First-principles data

formula	space group	case	theory	result	observed
Cr<sub>4</sub>TiVC<sub>4</sub>	C2/m	-	PET-OMat-S (machine-learned potential)	modulus of rigidity (Hill average) 50.67 GPa; VRH-averaged elastic modulus E 140.3 GPa	-
Al2AsP	P3m1	on the lattice of Ga2AsP	GGA-PBEsol	computed lowest direct bandgap 2.034 eV	-
Pb<sub>2</sub>Si<sub>4</sub>CGe<sub>5</sub>	P3m1	lattice parameters set to Sn<sub>2</sub>Si<sub>4</sub>CGe<sub>5</sub> values	GGA-PBE	avg. NN distance r<sub>NN</sub> 2.335 angstrom; average distance from the Pb site to its 4 nearest neighbors 2.650 angstrom	-
CsF	P6<sub>3</sub>/mmc	-	PBE+SOC	mean atomic volume 33 Å^3/atom	CsF (Fm-3m): volume 27.11 Å³/atom (diffraction)